cubic perovskite strontium metasilicate | GAM | mean atomic volume: 10 Å³ per atom; vs expt.: SrSiO3 (C2/c): volume 14.87 Å³/atom (293 K, diffraction)
AlCl5Cs2 (I4mm, No. 107) | HSE06 | theoretical lowest direct bandgap: 5.639 eV
ordered Cs0.5Rb0.5CaBi (P4mm, No. 99) | PET-MAD-S 1.6 (machine-learned potential) | mean atomic volume: 44 Å³ per atom
NbSeTe3W (P3m1, No. 156) | rVV10 | bulk modulus B_0: 40 GPa
AsGa2In4N5 (P3m1, No. 156) | PBEsol | bulk modulus B_0: 118 GPa
ordered Ba0.5Sr1.5Zn0.5Cd0.5 (Amm2, No. 38) | PBEsol | theoretical band gap E_g: 0.0 eV
B2NbO6Rb (R-3, No. 148) | N12 | mean atomic volume: 13 Å³ per atom; vs expt.: B2NbO6Rb (Pc): volume 13.71 Å³/atom (diffraction)
CrIrSe (Cmcm, No. 63) | HSE12 | theoretical band gap E_g: 0.0 eV
CoMnSe4Zn2 (P-42m, No. 111), uniaxial [001] strain of +1.5% | HSE03 | lowest zone-center optical phonon frequency (negative if imaginary): 64.62 1/cm
Al2OsTi (F-43m, No. 216) | RPA@r2SCAN | heat of formation: -0.5 eV atom⁻¹
MgCdSn2Bi4 (I-4) | PBEsol+D3(BJ) | mean atomic volume: 36 Å³ per atom
Mg2SeTe5Zn4 (P3m1, No. 156) | PET-OMAD-S (machine-learned potential) | elastic constant C44: 14.16 GPa | Poisson's ratio from the Hill-averaged bulk and shear moduli: 0.322 | longitudinal acoustic velocity (polycrystalline average): 3.712 km/s | speed of sound (shear waves, polycrystal): 1.901 km/s | Debye temperature (elastic): 207.2 K
RbIn4I5 (I4/m) | HSE06 | heat of formation: -0.8 eV atom⁻¹
ordered Sc0.5Al0.5N (P-4m2, No. 115), biaxially strained by -2% in the (001) plane | PBEsol (remark: without LO-TO splitting) | maximum zone-center phonon frequency (no LO-TO splitting): 678 1/cm
SiTeY2 (I4_1/amd, No. 141), using the Y2SiSe cell parameters | r²SCAN | average nearest-neighbor distance ⟨d_NN⟩: 2.825 Å | mean distance between the tellurium site and the 6 closest atoms: 2.958 Å
Mg2Pt3Si (R-3m, No. 166) | SG4 | mean atomic volume: 16 Å³ per atom
Bi4Ga5In2P3 (R3m, No. 160) | r²SCAN | heat of formation: -0.1 eV atom⁻¹
AsIn4N3 (Pm-3m, No. 221) | PBEsol | theoretical band gap E_g: 0.0 eV
BaPtSe6 (P-1, No. 2) | PBEsol | theoretical lowest direct bandgap: 0.563 eV
ordered Mg0.5Zn0.5SiP2 (I-4, No. 82) | HSE06 (remark: doubtful: it includes the strain energy of another functional's geometry) | mixing enthalpy with respect to I-42d MgSiP2 and I-42d ZnSiP2: 14.89 meV atom⁻¹
HfNi5 (Cmmm) | MACE-MPA-0 (machine-learned potential) (remark: without LO-TO splitting) | maximum zone-center phonon frequency (no LO-TO splitting): 224 1/cm
As2GaTi6 (P-62m, No. 189) | mBEEF | mean atomic volume: 16 Å³ per atom
MnP-type platinum monosilicide, uniaxial [001] strain of +1% | r²SCAN | average DOS within approximately ±0.2 eV of the Fermi level: 0.234 states/eV per atom | ΔE vs. the undeformed cell: 1.066 meV atom⁻¹ | tension-positive uniaxial stress: 2.075 GPa
Pb5SnS2Te4 (Pm) | r²SCAN | lowest zone-center optical phonon frequency (negative if imaginary): 31.47 1/cm